First-principles data

| Compound | Symmetry | Case | Functional | Atomic volume [A^3/atom] | measured |
|---|---|---|---|---|---|
| L10 PdZn | - | ε_[001] = +1.6%, uniaxial | DFT (PBE) | 14 | unstrained PdZn (P4/mmm): volume 14.06 Å³/atom (diffraction) |
| Hf2Nb | P-3m1 | at 2 GPa | DFT (PBE) | 21 | - |
| Ti1 V1 | Cmmm | - | r2SCAN+D3(BJ) | 15 | - |
| N2 Nb1 Zr1 | I4_1/amd | (001) in-plane biaxial strain of +1% | PET-OMAD-S (machine-learned potential) | 11 | - |
| PtAu | P4/mmm | +0.5% biaxial strain in the (110) plane | r2SCAN+rVV10 | 16 | - |
| Au5 Sr1 | P6/mmm | - | MACE-MPA-0 (machine-learned potential) | 22 | volume 21.10 Å³/atom (diffraction) |
| B1 NaH | - | - | DFT (PBEsol) | 14 | volume 14.53 Å³/atom (diffraction) |
| Ge1 S2 Si1 Zr2 | P-4m2 | (001) in-plane biaxial strain of +0.8% | PET-OMat-S (machine-learned potential) | 18 | - |
| ordered Hf0.75Zr0.25Se2 | P2/m | - | PBE+D3(BJ) | 24 | - |
| WMo2Si6 | C222 | - | DFT (PBE) | 14 | - |
| Pb1 Se3 Sn2 | P-3m1 | ε_[0001] = -4.5%, uniaxial | DFT (PBEsol) | 27 | - |
| Al2 Ba1 Hf1 O6 | R32 | - | PBEsol+U | 11 | - |
| ordered TiSi0.5Ge0.5 | Pmmm | ε_[100] = -0.8%, uniaxial | MACE-MPA-0 (machine-learned potential) | 15 | - |
| Au1 Co2 V1 | P6_3mc | - | DFT (PBE) | 14 | - |
| Pt | Fm-3m | - | GFN1-xTB (tight binding) | 17 | volume 15.08 Å³/atom (diffraction) |
| ordered ReS1.5Te0.5 | Pmn2_1 | - | rev-vdW-DF2 | 20 | - |
| Cd2SSe | P-4m2 | - | RPBE | 28 | - |
| Br6 Cs2 Pb1 Sn1 | Fm-3m | ε_[001] = +1.6%, uniaxial | MACE-MPA-0+D3(BJ) (machine-learned potential) | 41 | - |
| Al1 As5 B1 In4 P1 | Cm | - | PET-OMat-S (machine-learned potential) | 25 | - |
| Heusler Co2MnSi | - | - | MACE-MPA-0 (machine-learned potential) | 11 | volume 11.09 Å³/atom (diffraction) |
| Ruddlesden-Popper Sr2SnO4 | I4/mmm | -0.5% biaxial strain in the (001) plane | CHGNet 0.3.0 (machine-learned potential) | 15 | - |
| ordered NiSi0.25Ge0.75 | Pm | - | DFT (PBEsol) | 13 | - |
| ordered Sn0.1Ge0.2Si0.7 | R3m | - | DFT (PBE) | 22 | - |
| hcp Ni | - | at a pressure of 4.5 GPa | AM05 | 10 | Ni (Fm-3m) at ambient pressure: volume 10.94 Å³/atom (293 K, diffraction) |